Computed values

| Crystal | Space group | System | measured | Theory | Remark | Average volume per atom [Å³/atom] |
|---|---|---|---|---|---|---|
| SrTiV₂O₈ | P3̄m1 | - | - | r²SCAN | - | 15 |
| Fe₄Ir | I4/m | -2.4% biaxial strain in the (100) plane | - | PET-OMat-S (machine-learned potential) | - | 12 |
| GaB₄AsSb₄ | Cm | -2.4% biaxial strain in the (001) plane | - | r²SCAN | - | 18 |
| Pd₃Ag₂ | P4/mmm | - | - | EAM (force field) | - | 16 |
| Y₂MnS₄ | Fd3̄m | +3% uniaxial strain along [001] | - | mBEEF | - | 25 |
| Pb₂HgTe₂Cl₂ | C2/m | - | - | HSE06 | doubtful: it relaxed to a cell whose proportions differ from the given one's by over 8% | 37 |
| Ta₆WPd | I4/mmm | - | - | mBEEF | - | 17 |
| ZrNi2Sb | P63/mmc | - | - | MS-B86bl | - | 16 |
| CaMgPH | R3̄m | - | - | PBEsol | - | 18 |
| Li₂UO₄ | I4/mmm | - | Li2UO4 (Pnma): volume = 11.73 Å³/atom (diffraction) | revTPSS | - | 14 |
| Sr₃C | Cmme | at 0.5 GPa | - | CHGNet 0.3.0 (machine-learned potential) | - | 35 |
| Mg₃Nb₂O₈ | C2/m | - | - | PBEsol | - | 12 |
| Ti₇Ni₆ | R3̄m | -0.75% biaxial strain in the (0001) plane | - | MEAM (force field) | - | 14 |
| TiNbMo₃Al₃ | Pmm2 | - | - | r²SCAN | - | 16 |
| Ag2As2S7 | C2/m | - | - | PET-MAD-S 1.6 (machine-learned potential) | - | 25 |
| Ti₈GaC₄ | I4/m | - | - | GFN1-xTB (tight binding) | - | 13 |
| cubic perovskite BaNbO₃ | Pm3̄m | - | volume = 13.18 Å³/atom (diffraction) | PET-MAD-S 1.6 (machine-learned potential) | - | 14 |
| MoCr₄In | F4̄3m | - | - | PET-OMat-S (machine-learned potential) | - | 14 |
| CoPt4Ge3 | I4/mmm | - | - | PBEsol | - | 15 |
| CaIn | Pm3̄m | - | - | r²SCAN | - | 28 |
| SrCaCoMoO6 | P42/m | - | - | r²SCAN | - | 12 |
| Ta₄SeS₁₁ | Pm | -1% biaxial strain in the (010) plane | - | r²SCAN+D3(BJ) | - | 19 |
| Pd₆SbTe₂ | I4mm | at 2.5 GPa | - | PET-OMat-S (machine-learned potential) | - | 19 |
| CePd2In | Fm-3m | - | CePd2In (P63/mmc): volume = 21.32 Å³/atom (diffraction) | optPBE-vdW | - | 21 |